Calculations on CaCuN [P63/mmc] with PET-MAD-S 1.6 (machine-learned potential) (remark: without LO-TO splitting) yield a highest Γ-point phonon frequency of 288 cm^-1.

Calculations on YAg2Cd [Fm-3m] with DFT (PBEsol) (remark: without LO-TO splitting) yield a highest Γ-point phonon frequency of 167 cm^-1.

With DFT (PBEsol), we obtain for B2 RuGa [Pm-3m] (remark: without LO-TO splitting) a highest Γ-point phonon frequency of 223 cm^-1.

Calculations on rock salt sodium bromide (at 0.5 GPa) with DFT-LDA (remark: without LO-TO splitting) yield a highest Γ-point phonon frequency of 164 cm^-1. Experimentally, NaBr (Fm-3m) has a highest zone-centre phonon of 135 cm⁻¹ (film, far-infrared transmission).